First-principles data

We ran DFT (PBEsol) on a (10$\bar{1}$0)-oriented slab of molybdenum phosphide (MoP) (thickness ≈ 8 Å, As substituted for the outermost P) and found that its work function is 4.7 eV.
We ran r2SCAN meta-GGA on the (11$\bar{2}$0) facet of SnGaAg$_2$ (P$\bar{6}$m2, No. 187) (9.7 Å slab) and found that its work function is 4.3 eV.
When the (100) facet of D022 NbNi$_3$ (3.6 Å slab) is calculated with r2SCAN meta-GGA, the work function is 4.5 eV.
We ran DFT (PBEsol) on the (001) surface of rock-salt TiN (Fm-3m) (10.5 Å film) and found that its work function is 3.0 eV. Experiment gives TiN (Fm-3m) a work function of 4.7 eV.
We ran r2SCAN meta-GGA on the (100) facet of ZrCo$_2$Si$_2$ (I4/mmm, No. 139) (5.6 Å slab) and found that its work function is 4.5 eV.
When a (001)-oriented slab of manganese selenide (MnSe) (thickness ≈ 8 Å, Zn substituted for the outermost Mn) is calculated with DFT-LDA, the work function is 4.7 eV.
When the (110) facet of Al$_2$CuNi (P4/mmm, No. 123) (8.3 Å slab) is calculated with DFT-LDA, the work function is 4.8 eV.
When a (100)-oriented slab of tungsten dioxide (WO$_2$) (with a thickness of about 10 Å) is calculated with r2SCAN meta-GGA, the work function is 6.0 eV.
We ran DFT (PBE) on the (100) facet of Al$_2$CuCo (Pmn2$_1$, No. 31) (8.3 Å slab) and found that its work function is 4.6 eV.
We ran r2SCAN meta-GGA on Fe_W in a sheet of S2 Se2 V1 W1 (25% Fe substitution) (remark: doubtful) and found that its work function is 5.8 eV.
When the (10$\bar{1}$0) facet of hexagonal close-packed zirconium (8.3 Å slab) is calculated with DFT (PBE), the work function is 4.5 eV. Experimentally, Zr (P63/mmc) has a work function of 4.13 eV (thermionic emission).
When a two-dimensional crystal of Td-tungsten ditelluride (thickness 1 layer) is calculated with optB88-vdW, the work function is 4.4 eV. As measured, WTe2 (Pmn21) has a work function of 4.9 eV ((001) face, laser ARPES).